PET-OMat-S (machine-learned potential) gives MnNbP2 (P-3m1, #164) a bulk modulus K of 140 GPa.
PET-OMAD-S (machine-learned potential) predicts that BaSrBi6 (P4/mmm) has a bulk modulus K of 46 GPa.
optB88-vdW gives rock-salt hafnium nitride (Fm-3m, #225) a bulk modulus K of 276 GPa. Measurements on it find a bulk modulus of 306 GPa (rock salt, from single-crystal elastic constants).
PET-OMat-S (machine-learned potential) gives In2PtBi2 (C2/c) a bulk modulus K of 54 GPa.
PET-MAD-S 1.6 (machine-learned potential) gives CdZn6Se3Te4 (R3m) a bulk modulus K of 50 GPa.
MACE-MPA-0 (machine-learned potential) gives ordered PbSn2S0.5Se2.5 (Cm, #8) a bulk modulus K of 44 GPa.
MACE-MPA-0+D3(BJ) (machine-learned potential) gives LaLuNb2O8 (C2, #5) a bulk modulus K of 137 GPa.
GGA-PBE predicts that mercuric fluoride (Fm-3m, #225) has a bulk modulus K of 86 GPa. In experiments on it, the bulk modulus is 94.4 GPa (powder, high-pressure X-ray diffraction).
GGA-PBEsol predicts that ordered Sn0.625Si0.375 (P-43m, #215) has a bulk modulus K of 55 GPa.
rev-vdW-DF2 gives 1T-hafnium diselenide a bulk modulus K of 35 GPa.
MACE-MPA-0 (machine-learned potential) predicts that CoAl3 (P4/mmm, #123) has a bulk modulus K of 92 GPa.
Stillinger-Weber (force field) gives zinc-blende ZnS (F-43m, #216) a bulk modulus K of 79 GPa. In experiments on it, the bulk modulus is 77.1 GPa (sphalerite, 298 K, adiabatic, from single-crystal constants).